Simulation summary

r2SCAN+rVV10 run on GeSe (R-3m) finished: density = 5.30 g/cm³, cohesive energy = 3.62 eV/atom; vs measured: GeSe (Pnma): density = 5.6 g/cm³, cohesive energy = 642 kJ/mol (heats of formation)
r2SCAN meta-GGA run on LiCdInO3 (C2/c) finished: density = 6.71 g/cm³, energy above competing phases = 31 meV/atom, cohesive energy = 3.95 eV/atom
HSE06 hybrid DFT run on KCN (R3m) finished: calculated band gap = 6.78 eV
r2SCAN meta-GGA run on AsLaNNi (P4/nmm) finished: phonon-limited resistivity at 300 K = 43.9 μΩ cm
r2SCAN meta-GGA run on BiNaZn (P4/nmm) finished: density = 6.38 g/cm³, energy above competing phases = 8 meV/atom, cohesive energy = 1.89 eV/atom, states at Fermi level = 0.12 per eV per atom
DFT (PBEsol) run on CrHo₂O₆ (C2/c), compare: mixture (remark: 4f levels left out) finished: band gap in PBEsol = 1.74 eV
r2SCAN+rVV10 with independent particles and HSE06's gap, where absorption reaches 1 per μm run on AuBa₂InO₅ (P4/mmm) (remark: 1.19 eV above the gap) finished: photon energy at which absorption reaches 1 per μm = 3.12 eV
Boltzmann equation in r2SCAN run on Cd₅O₇Rb₄ (C2/c), temperature: 300 finished: mean lattice thermal conductivity at 300 K by the Boltzmann equation in r2SCAN = 0.93 W/(m K), lattice thermal conductivity in its worst direction at 300 K by the Boltzmann equation in r2SCAN = 0.88 W/(m K), ratio of the best direction's lattice thermal conductivity to the worst's at 300 K by the Boltzmann equation in r2SCAN = 1.15, mean width of the phonons, as a share of their frequency, in r2SCAN at 300 K = 5.4 %, share of the lattice thermal conductivity that is tunnelling between modes in r2SCAN at 300 K = 40 %
r2SCAN meta-GGA run on Ac₄Br₄Os (C2/c) finished: magnetic moment = 0.00 μB per atom
DFT (PBEsol) run on PtCuIn3Sn (Pmm2), wavelength: 900, thickness: 10 finished: least plasma energy over polarisations = 6.28 eV, reflectance at 900 nm = 73 %, plasmonic quality −ε1/ε2 at 900 nm = 0.61, lightness L* = 87, redness a* = -1, yellowness b* = -1
r2SCAN meta-GGA run on BiNaS₂ (C2/c) finished: calculated least direct gap = 1.25 eV; vs measured: BiNaS2 (alloy, Fm-3m): band gap = 1.4 eV (nanostructure, optical absorption)
a learned potential, harmonic, on a structure that the potential relaxed and DFT didn't run on Cs2AgGaF6 (Fm-3m) finished: lowest optical phonon at Γ (negative if imaginary) by a learned potential = 79 cm⁻¹, highest phonon at Γ without the LO shift by a learned potential = 545 cm⁻¹, lowest phonon among the waves that double the cell (negative if imaginary) by a learned potential = 48 cm⁻¹, most imaginary phonon (negative, or 0 if there is none) by a learned potential = 0 cm⁻¹, top of the phonon spectrum by a learned potential = 545 cm⁻¹, mean phonon frequency by a learned potential = 210 cm⁻¹
phonons alone in PBEsol, at 300 K run on CaGeRu (P4/nmm) finished: mean free path of electrons at 300 K = 6.9 nm
r2SCAN meta-GGA run on TiSnO4 (Cmmm) finished: electron effective mass = 0.80 electron masses
phonons alone in r2SCAN, at 300 K run on Be₄NiTi (P6̄m2) finished: mean free path of electrons at 300 K in r2SCAN = 5.3 nm
r2SCAN+rVV10 run on Cl₂O₆Sr (Fdd2) finished: volume = 14.7 Å³ per atom